Computed values

Within DFT (r2SCAN), Cs<sub>5</sub>KAsI<sub>3</sub> (space group P3m1, trigonal) is found to have a formation energy per atom of -1.15 eV/atom. FeNi<sub>5</sub>Ge<sub>3</sub> (space group Pnma, orthorhombic) was studied in DFT (r2SCAN), where its V/N equals 11.7 Å^3/atom. Within r2SCAN+rVV10, ZnSnO (space group P3m1) is found to have a V/N of 16.7 Å^3/atom. Within DFT (r2SCAN), Ti<sub>4</sub>ON<sub>4</sub>(110) (space group I4/m, tetragonal) is found to have a work function of 3.62 eV. The (111) surface of SrI2 (space group Fm-3m) was studied in DFT (r2SCAN), where its ionization potential (IP) equals 6.52 eV. Within DFT (r2SCAN), MnNiAl2 (space group P4/mmm) is found to have a formation energy per atom of -0.49 eV/atom. Within DFT (r2SCAN), hcp barium is found to have a V/N of 66.1 Å^3/atom. As measured, Ba (Im-3m) has a volume of 63.44 Å³/atom (300 K, diffraction). Al<sub>2</sub>TiTe<sub>5</sub> (space group C2/m, monoclinic) was studied in r2SCAN+rVV10 (remark: the magnetic order is undecided), where its net magnetization equals 0.00 μB/atom.